DFT results

HSE06@PBE run on tetragonal TaSbO₅ (space group I4mm) finished: theoretical smallest direct gap = 3.904 eV
DFT (PBEsol) run on B-Ta₂O₅, pressurized to 4 GPa finished: theoretical smallest direct gap = 3.395 eV; vs expt.: Ta2O5 (Amm2) at ambient pressure: band gap = 4.0 eV (powder, diffuse reflectance)